Task: estimate the Stillinger-Weber (force field) result for Cd2Hg3S3Se2 (R3m).
Answer: C44 24.00 GPa

Q: What does SevenNet-0 (machine-learned potential) give for thallium lithium iron fluoride (Tl2LiFeF6) (No. 164)?
A: The C44 is 1.12 GPa.

Task: estimate the PET-OMat-S (machine-learned potential) result for lithium vanadium selenide (Li2VSe2) (No. 115).
Answer: C44 10.26 GPa, Hill-averaged Poisson ratio 0.332, isotropic aggregate VP 3.575 km/s, transverse sound velocity vt of the polycrystalline aggregate 1.792 km/s and Debye temperature (elastic) 215.4 K

Task: estimate the MACE-MPA-0 (machine-learned potential) result for ScIn2Al3N6 (P3m1).
Answer: C44 43.01 GPa, Hill-averaged Poisson ratio 0.326, isotropic aggregate VP 7.170 km/s, transverse sound velocity vt of the polycrystalline aggregate 3.639 km/s and Debye temperature (elastic) 516.2 K

Task: estimate the PET-OMat-S (machine-learned potential) result for intermetallic MnPt (No. 123) (remark: not the ground state).
Answer: C44 88.84 GPa, Hill-averaged Poisson ratio 0.294, isotropic aggregate VP 4.093 km/s, transverse sound velocity vt of the polycrystalline aggregate 2.212 km/s and Debye temperature (elastic) 298.1 K

Task: estimate the PET-MAD-S 1.6 (machine-learned potential) result for In4PAsSb2 (No. 156).
Answer: C44 20.34 GPa, Hill-averaged Poisson ratio 0.296, HV (empirical estimate) 3.599 GPa, isotropic aggregate VP 3.889 km/s, transverse sound velocity vt of the polycrystalline aggregate 2.093 km/s and Debye temperature (elastic) 221.8 K

Q: What does MACE-MPA-0 (machine-learned potential) give for hafnium tungsten molybdenum carbide (HfW2Mo3C6) (No. 156)?
A: The C44 is 104.6 GPa, the Hill-averaged Poisson ratio is 0.323, the isotropic aggregate VP is 6.925 km/s, the transverse sound velocity vt of the polycrystalline aggregate is 3.542 km/s and the Debye temperature (elastic) is 536.4 K.

Task: estimate the MACE-MPA-0 (machine-learned potential) result for PbB2VO6 (No. 148).
Answer: C44 30.38 GPa, Hill-averaged Poisson ratio 0.321, isotropic aggregate VP 5.279 km/s, transverse sound velocity vt of the polycrystalline aggregate 2.708 km/s and Debye temperature (elastic) 398.9 K

Task: estimate the SevenNet-l3i5 (machine-learned potential) result for Zr2TiN2O (I4/mmm).
Answer: C44 55.19 GPa, Hill-averaged Poisson ratio 0.347, isotropic aggregate VP 7.395 km/s, transverse sound velocity vt of the polycrystalline aggregate 3.579 km/s and Debye temperature (elastic) 530.9 K

Q: What does PET-OMat-S (machine-learned potential) give for lanthanum cerium nickel oxide (LaCeNiO4) (No. 107) (remark: doubtful: it relaxed to a cell whose proportions differ from the given one's by over 8%)?
A: The C44 is 62.52 GPa, the Hill-averaged Poisson ratio is 0.298, the isotropic aggregate VP is 5.696 km/s, the transverse sound velocity vt of the polycrystalline aggregate is 3.056 km/s and the Debye temperature (elastic) is 426.1 K.

Q: What does SevenNet-0 (machine-learned potential) give for lanthanum titanium aluminum oxide (LaTiAl2O6) (No. 164)?
A: The C44 is 110.1 GPa, the Hill-averaged Poisson ratio is 0.330, the isotropic aggregate VP is 7.037 km/s, the transverse sound velocity vt of the polycrystalline aggregate is 3.548 km/s and the Debye temperature (elastic) is 523.9 K.

Q: What does PET-OMat-S (machine-learned potential) give for intermetallic Ti3Zn5 (No. 123)?
A: The C44 is 84.90 GPa.

Task: estimate the PET-OMat-S (machine-learned potential) result for ordered In0.2Ga0.8Bi (No. 160).
Answer: C44 14.74 GPa, Hill-averaged Poisson ratio 0.295, isotropic aggregate VP 2.890 km/s, transverse sound velocity vt of the polycrystalline aggregate 1.559 km/s and Debye temperature (elastic) 158.1 K

Task: estimate the PET-OMat-S+D3(BJ) (machine-learned potential) result for Sr2CaGa3Sn3H3 (No. 146).
Answer: C44 33.45 GPa, Hill-averaged Poisson ratio 0.219, isotropic aggregate VP 4.098 km/s, transverse sound velocity vt of the polycrystalline aggregate 2.459 km/s and Debye temperature (elastic) 294.5 K

Task: estimate the SevenNet-l3i5 (machine-learned potential) result for RbNb4O5F (No. 123).
Answer: C44 47.64 GPa, Hill-averaged Poisson ratio 0.278, isotropic aggregate VP 6.297 km/s, transverse sound velocity vt of the polycrystalline aggregate 3.492 km/s and Debye temperature (elastic) 481.4 K

Task: estimate the MACE-MPA-0 (machine-learned potential) result for hafnium tungsten nitride (Hf3W2N5) (No. 166).
Answer: C44 139.5 GPa, Hill-averaged Poisson ratio 0.349, isotropic aggregate VP 5.320 km/s, transverse sound velocity vt of the polycrystalline aggregate 2.561 km/s and Debye temperature (elastic) 383.6 K

Task: estimate the SevenNet-0 (machine-learned potential) result for Zr2CTl (No. 194) (with the lattice vectors of Zr2CSn).
Answer: C44 47.85 GPa, Hill-averaged Poisson ratio 0.342, isotropic aggregate VP 4.524 km/s, transverse sound velocity vt of the polycrystalline aggregate 2.215 km/s and Debye temperature (elastic) 281.2 K

Q: What does SevenNet-l3i5 (machine-learned potential) give for cadmium tin nitride (CdSnN2) (No. 156)?
A: The C44 is 29.57 GPa, the Hill-averaged Poisson ratio is 0.356, the isotropic aggregate VP is 4.895 km/s, the transverse sound velocity vt of the polycrystalline aggregate is 2.315 km/s and the Debye temperature (elastic) is 305.0 K.

Task: estimate the MACE-MPA-0 (machine-learned potential) result for Cd4As2Se (No. 187).
Answer: C44 7.58 GPa, Hill-averaged Poisson ratio 0.368, isotropic aggregate VP 3.211 km/s, transverse sound velocity vt of the polycrystalline aggregate 1.466 km/s and Debye temperature (elastic) 156.4 K

Task: estimate the MACE-MPA-0 (machine-learned potential) result for EuSiSb2 (No. 156).
Answer: C44 1.15 GPa and Hill-averaged Poisson ratio 0.432

Task: estimate the PET-MAD-S 1.6 (machine-learned potential) result for lutetium zinc tin carbide (Lu6ZnSnC2) (No. 123).
Answer: C44 64.92 GPa

Q: What does MACE-MPA-0+D3(BJ) (machine-learned potential) give for wurtzite InN?
A: The C44 is 48.44 GPa, the Hill-averaged Poisson ratio is 0.313, the HV (empirical estimate) is 7.753 GPa, the isotropic aggregate VP is 5.284 km/s, the transverse sound velocity vt of the polycrystalline aggregate is 2.755 km/s and the Debye temperature (elastic) is 365.6 K.
Experimentally, it has a Vickers hardness of 11.2 GPa and a Debye temperature of 660 K (calorimetric, fit over narrow temperature range, heat capacity Debye fit). Experimentally, InN (P63mc) has a C44 of 55 GPa (film, grazing-incidence inelastic x-ray scattering).

Task: estimate the MACE-MPA-0 (machine-learned potential) result for BaAu2Se4 (I41/a) (remark: doubtful: it relaxed to a cell whose proportions differ from the given one's by over 8%).
Answer: C44 7.69 GPa, Hill-averaged Poisson ratio 0.408, isotropic aggregate VP 2.615 km/s, transverse sound velocity vt of the polycrystalline aggregate 1.031 km/s and Debye temperature (elastic) 112.6 K

Q: What does PBEsol give for intermetallic ZrCd3 (No. 221)?
A: The C44 is 58.82 GPa, the Hill-averaged Poisson ratio is 0.324, the isotropic aggregate VP is 4.013 km/s, the transverse sound velocity vt of the polycrystalline aggregate is 2.050 km/s and the Debye temperature (elastic) is 249.9 K.